Simulation summary

ordered Sn0.5Si0.5O2 [#216] was studied in PET-MAD-S 1.6+D3(BJ) (machine-learned potential), where its volume per atom equals 22.1 Å3/atom.
Within DFT (PBEsol), Y6InAlN8 [C2/m] (+0.75% uniaxial strain along [100]) is found to have a volume per atom of 13.4 Å3/atom.
YScAlN3 [#156] (+1.6% [1-100] uniaxial strain) was studied in DFT (PBE), where its volume per atom equals 11.6 Å3/atom.
Within DFT (PBEsol), Y5Pd2Bi [I4/mcm] is found to have a volume per atom of 25.3 Å3/atom.
Within CHGNet 0.3.0+D3(BJ) (machine-learned potential), Sc2InN3 [P-3m1] (-1% uniaxial strain along [0001]) is found to have a volume per atom of 11.5 Å3/atom.
Within DFT (PBE), NdRuO3 [#221] is found to have a volume per atom of 12.4 Å3/atom.
Sc2V2NiAg [#123] was studied in DFT (PBEsol), where its volume per atom equals 15.9 Å3/atom.
Within SevenNet-0 (machine-learned potential), Sr2HfSnO6 [I4/m] is found to have a volume per atom of 13.8 Å3/atom.
Within r2SCAN+D3(BJ), PtSeTe [#156] (-1% [1-100] uniaxial strain) is found to have a volume per atom of 22.4 Å3/atom.
ordered Al0.5Ga1.5O3 [#146] was studied in DFT (r2SCAN), where its volume per atom equals 9.3 Å3/atom.
In2Al2AsSb3 [#25] (+1.6% biaxial strain parallel to (100)) was studied in DFT (PBEsol), where its volume per atom equals 30.8 Å3/atom.
Within DFT (PBEsol), Pt6TiSi2 [#174] (-3% biaxial strain parallel to (0001)) is found to have a volume per atom of 14.6 Å3/atom.
Within GFN1-xTB (tight binding), In2PAs [P3m1] is found to have a volume per atom of 27.2 Å3/atom.
Within DFT (LDA), magnesium metagermanate ilmenite (+0.75% [11-20] uniaxial strain) is found to have a volume per atom of 9.5 Å3/atom. Experimentally, unstrained MgGeO3 (R-3) has a volume of 9.67 Å³/atom (diffraction).
SrCu2Ga [#166] (+1% [0001] uniaxial strain) was studied in PET-MAD-S 1.6 (machine-learned potential), where its volume per atom equals 20.8 Å3/atom. Experiment gives unstrained SrCu2Ga (R-3m) a volume of 20.96 Å³/atom (diffraction).
SrNiSnH [#129] was studied in DFT (LDA), where its volume per atom equals 18.1 Å3/atom.
PtPd2NiSi4 [#6] was studied in SevenNet-l3i5 (machine-learned potential), where its volume per atom equals 14.4 Å3/atom.
FeCr2S2Se2 [C2/m] (+1.6% biaxial strain in the (001) plane) was studied in DFT (PBE), where its volume per atom equals 17.8 Å3/atom.
Within DFT (r2SCAN), Rb3NbO8 [#121] is found to have a volume per atom of 16.7 Å3/atom.
Hf2CN [#123] was studied in PET-MAD-S 1.6 (machine-learned potential), where its volume per atom equals 12.1 Å3/atom.
Within DFT (PBEsol), ordered PbSe0.8Te0.2 [#12] (under an applied pressure of 0.5 GPa) is found to have a volume per atom of 29.1 Å3/atom.
Ga5AlAs6 [#156] was studied in SevenNet-0+D3(BJ) (machine-learned potential), where its volume per atom equals 22.9 Å3/atom.
Within r2SCAN+rVV10, Ga3B3N4P2 [#156] (under an applied pressure of 1.5 GPa) is found to have a volume per atom of 11.5 Å3/atom.
InScN2 [P3m1] was studied in MACE-MPA-0 (machine-learned potential), where its volume per atom equals 15.2 Å3/atom.
Within DFT (PBEsol), Pb3ZrTi2O9 [#99] is found to have a volume per atom of 13.1 Å3/atom.
Ta2SiGe [Pmmm] was studied in DFT (PBE), where its volume per atom equals 16.4 Å3/atom.
Rh3Cu4Al5 [#35] was studied in PET-OMat-S (machine-learned potential), where its volume per atom equals 14.0 Å3/atom.
Pt [Fm-3m] was studied in DFT (PBEsol), where its volume per atom equals 15.0 Å3/atom. When it is measured, the volume is 15.09 Å³/atom (diffraction).
Within DFT (LDA), AuCl [I4/mmm] is found to have a volume per atom of 19.7 Å3/atom.
Within PBE+D3(BJ), MoReSn2S8 [#156] (-2.4% [11-20] uniaxial strain) is found to have a volume per atom of 19.3 Å3/atom.
SnPbSeTe [#8] was studied in DFT (PBEsol), where its volume per atom equals 29.6 Å3/atom.
Within vdW-DF-C09, SrSnTi2O6 [#123] is found to have a volume per atom of 11.9 Å3/atom.